First-principles data

formula, space group, functional, result, measured
Ba6Y2Ga4O15, "P2/c, #13", DFT (r2SCAN), hole mass (at 11° from the normal to the bc plane) 9.6 m_e; hole mass (at 11° from c) 14 m_e; hole mass (along b) 20 m_e, -
SrLa3Ti4O12, "P1, #1", r2SCAN+U, "electrons per atom (filled shells, O 2p) 4.9; band centre from the valence band top (filled shells, O 2p) -4.84 eV", -
BaCuO2Br, "Cmcm, #63", r2SCAN with spin–orbit coupling, valence spin splitting 0.00 meV; valence spin splitting coefficient α 0.00 eV Å; conduction spin splitting 0.00 meV; conduction spin splitting coefficient α 0.00 eV Å, -
MgCdPdO4, "Imma, #74", DFT (r2SCAN), hole mass (along b) 0.81 m_e; hole mass (along c) 9.1 m_e; hole mass (along a) 35 m_e, -
GdIrGe2, "Immm, #71", DFT (r2SCAN), bulk modulus 131 GPa, -
Mg2Pd2Ga3, "C2/m, #12", DFT (r2SCAN), quadrupole coupling size (Pd) 98.1 MHz; highest NQR line (Pd) 26.3 MHz, -
Hf2Pt2SnGe, "Pm, #6", r2SCAN with spin–orbit coupling, valence spin splitting 20 meV; conduction spin splitting 4 meV; conduction spin splitting coefficient α 0.15 eV Å, -
PbAc2MgO6, "P2_1/c, #14", r2SCAN shifted to the HSE06 gap, onset of direct absorption at 1 per μm 3.86 eV; computed onset above band gap 0.35 eV; onset of direct absorption at 10 per μm 4.15 eV; direct absorption at 589 nm 0.00 per μm; efficiency of an ideal solar cell 0.5 μm thick by direct absorption 0.1 %, -
Na5CuO2Te, "P4/mmm, #123", DFT (r2SCAN), computed least direct gap slope with log volume 0.31 eV; hydrostatic bulk modulus 35.6 GPa, -
ErAu, "Cmcm, #63", DFT (r2SCAN), volume 22.8 Å³/atom, volume 22.59 Å³/atom (diffraction)
Sc4CSe, C2/c, DFT (r2SCAN), magnetisation 0.026 T; spin polarisation at Fermi level 3 %, -
Li5SbS4Cl2, "Amm2, #38", DFT (r2SCAN), volume 20.0 Å³/atom, -